Simulation summary

compound & symmetry & case & method & remark & volume per atom [Å^3/atom] & measured \\
\hline
Co1 Ge2 Ni1 Ti2 & Pmn2_1 & +1.2% biaxial strain in the (001) plane & PET-OMat-S (machine-learned potential) & - & 14.1 & - \\
FePdB & Cm & - & MACE-MPA-0 (machine-learned potential) & - & 10.6 & - \\
Se & Pmma & - & r2SCAN+D3(BJ) & - & 23.0 & Se (P21/c): volume = 29.81 Å³/atom (299 K, diffraction) \\
CsGa7 & R-3m & - & PBEsol & - & 22.6 & volume = 22.97 Å³/atom (diffraction) \\
ordered In0.4Al0.6As & C2 & -1% biaxial strain in the (001) plane & SevenNet-l3i5+D3(BJ) (machine-learned potential) & - & 24.8 & - \\
fcc lanthanum & Fm-3m & - & r2SCAN & - & 37.0 & volume = 37.13 Å³/atom (diffraction) \\
sulphur & P3_121 & - & LAK & doubtful: it relaxed to a cell whose proportions differ from the given one's by over 8% & 26.3 & S (Fddd): volume = 25.76 Å³/atom (298 K, diffraction) \\
Ge2 Pb1 Se3 & P-3m1 & -0.8% biaxial strain in the (0001) plane & LDA & - & 22.7 & - \\
As1 Bi1 Ga1 P1 & P3m1 & - & PBE & - & 28.6 & - \\
Hf2Ti2NbN5 & R3m & +0.5% biaxial strain in the (0001) plane & PBE & - & 10.7 & - \\
ordered AgSbSe1.75S0.25 & R3m & - & PBEsol & - & 22.5 & - \\
Ti4SSe5Te2 & Pm & - & PBE+D3(BJ) & - & 21.9 & - \\
Hf2Ti2AlN3 & P-3m1 & at 8 GPa & PET-OMat-S (machine-learned potential) & - & 12.1 & - \\
Cd1 Pb1 S1 Se1 & R3m & at 4 GPa & PBEsol & - & 22.7 & - \\
ordered Sn0.75Si0.25O2 & Cmmm & +2% biaxial strain in the (100) plane & PBE & - & 11.7 & - \\
CsKSnCl6 & F-43m & - & PBE & - & 32.3 & - \\
ordered Ba0.5Sr0.5HfO3 & P4/mmm & - & AM05 & - & 14.1 & - \\
Pb4Sn2Ta2O13 & Imm2 & - & PBE & - & 14.7 & - \\
elpasolite cesium lithium yttrium chloride & - & - & PET-OMat-S (machine-learned potential) & - & 29.9 & volume = 28.82 Å³/atom (diffraction) \\
Sr2NbTiO6 & P4/mmm & +1% uniaxial strain along [001] & PBEsol & - & 12.7 & - \\
Hg4 Pb1 S5 & Imm2 & -1% biaxial strain in the (100) plane & LDA & - & 25.3 & - \\
ordered Sc0.75In0.25N & R-3m & at 5 GPa & PET-OMAD-S (machine-learned potential) & - & 11.2 & - \\
Bi1 C2 Ga1 Sc6 & P4/mmm & +2% uniaxial strain along [001] & PET-MAD-S 1.6 (machine-learned potential) & - & 18.6 & - \\
yttrium niobate & P2_1/c & -0.5% biaxial strain in the (100) plane & PBEsol & - & 12.9 & unstrained YNbO4 (C2/c): volume = 12.36 Å³/atom (diffraction) \\
Hf1 Nb1 O6 Pb2 & P4/mmm & +0.75% biaxial strain in the (001) plane & PET-MAD-S 1.6 (machine-learned potential) & - & 13.8 & - \\
PdSe2 & Pa-3 & - & PBE & - & 20.5 & PdSe2 (Pbca): volume = 21.20 Å³/atom (diffraction) \\
Al2 O6 Sn1 Zn1 & P-3m1 & - & SevenNet-l3i5+D3(BJ) (machine-learned potential) & - & 11.2 & - \\
lead(II) telluride & Fm-3m & at 4 GPa & MACE-MPA-0 (machine-learned potential) & - & 32.4 & PbTe (Fm-3m) at ambient pressure: volume = 33.60 Å³/atom (diffraction) \\
Si1 W1 & Cmmm & - & optB88-vdW & - & 14.9 & - \\
ordered W0.5Mo0.5SSe & P3m1 & +2% uniaxial strain along [11-20] & LDA & - & 18.5 & - \\
rock-salt mercuric sulfide & Fm-3m & - & r2SCAN & - & 21.2 & HgS (F-43m): volume = 25.05 Å³/atom (diffraction) \\
MnAs2FeO6 & R3m & - & PBE & - & 13.1 & - \\